Formula & Space group & System & Functional & Remark & Result & measured \\
\hline
Ir$_3$Si$_2$ & P$\bar{3}$m1 & -2% (0001) biaxial strain & r²SCAN+rVV10 & - & density of states within about 0.2 eV of the Fermi energy 0.195 states/eV per atom & - \\
Ag$_2$Co$_2$In$_3$Sb$_3$ & P3m1 & - & r²SCAN & - & density 8.140 g cm⁻³; average distance from each atom to its closest neighbor 2.670 Å; cell length a 4.200 Å; c-axis lattice parameter 13.94 Å; ⟨d$_{NN}$⟩ (Ag site, 8-fold coordination) 2.924 Å & - \\
HfNV$_2$ & P4/nmm & - & PBEsol & - & bulk modulus B$_0$ 228 GPa & - \\
InAl3AsSb3 & R3m & - & OFR2 & - & hole eff. mass (directional harmonic avg.) 0.161 m₀ & - \\
Au$_3$CuRe & C2/c & - & HSE06 & - & density of states within about 0.2 eV of the Fermi energy 0.260 states/eV per atom; near-E$_F$ spin polarization 25.93 %; maximum site-projected spin moment 2.200 μB & - \\
AlCoIrTi & P4$_2$22 & at the lattice parameters of TiCoNiAl & PBEsol+SOC & - & total magnetic moment per atom 0.20 μB per atom & - \\
TiW3S6Se2 & R-3m & - & PET-OMAD-S (machine-learned potential) & - & bulk modulus B$_0$ 74 GPa & - \\
AsS$_5$Sc$_3$Y$_3$ & Cm & - & PBEsol & - & ΔE$_f$ -1.98 eV/atom & - \\
C$_3$Mo$_2$V$_2$ & R3m & - & revTPSS & - & computed bandgap energy 0.00 eV & - \\
URe2 & Cmcm & +2% biaxial strain in the (001) plane & PBEsol & - & V/N 17.8 Å3/atom & unstrained URe2 (Cmcm): volume 18.12 Å³/atom (diffraction) \\
BaBiCaF & P4/nmm & - & r²SCAN & - & ΔE$_f$ -2.23 eV/atom & - \\
PoSe2 & R-3m & +3% uniaxial strain along [1-100] & r²SCAN+rVV10 & - & computed smallest valence-to-conduction band gap at the same k-point 0.461 eV & - \\
C$_{23}$H$_{12}$F$_3$NO$_6$Se$_4$ & P$\bar{1}$ & - & rVV10 & without LO-TO splitting & highest-frequency Γ mode without LO–TO splitting 3174 cm⁻¹ & - \\
ReVMo$_2$S$_8$ & Imm2 & +2.4% biaxial strain in the (010) plane & r²SCAN+D3(BJ) & - & V/N 18.2 Å3/atom & - \\
Ba5SnS6 & C2/m & +3% biaxial strain in the (100) plane & HSE06 & - & computed bandgap energy 2.73 eV & - \\
Cs3RbI4 & Im-3m & - & PET-MAD-S 1.6 (machine-learned potential) & - & G$_{VRH}$ 8.02 GPa; Young's modulus E in the Hill approximation 19.73 GPa; second-order elastic constant C$_{11}$ 26.28 GPa; second-order elastic constant C$_{12}$ 5.12 GPa; second-order elastic constant C$_{44}$ 6.66 GPa; ν$_H$ 0.230 & - \\
BiIn$_9$Ni$_5$ & P31m & - & PBEsol & without LO-TO splitting & highest-frequency Γ mode without LO–TO splitting 219 cm⁻¹ & - \\
F$_6$InNaTi & P312 & - & DD-r²SCANH & - & computed smallest valence-to-conduction band gap at the same k-point 5.053 eV & - \\
BiS & P$\bar{3}$m1 & - & LDA & - & V/N 25.8 Å3/atom & - \\
Mn$_5$Ta$_4$V & P4/mmm & - & LDA & - & density of states within about 0.2 eV of the Fermi energy 0.326 states/eV per atom & - \\
AgCuCd4 & C2/m & - & HSE06 & doubtful: it includes the strain energy of another functional's geometry & ΔE$_f$ -0.02 eV/atom & - \\
S$_2$Sc$_2$Se & R$\bar{3}$m & - & PET-OMat-S+D3(BJ) (machine-learned potential) & - & second-order elastic constant C$_{44}$ 13.11 GPa; ν$_H$ 0.258 & - \\
LiGaSnSe4 & I-4 & - & HSE03 & - & computed smallest valence-to-conduction band gap at the same k-point 2.267 eV & - \\
Ag$_5$Cl$_4$F & I4/mmm & - & B3LYP & - & computed smallest valence-to-conduction band gap at the same k-point 2.968 eV & - \\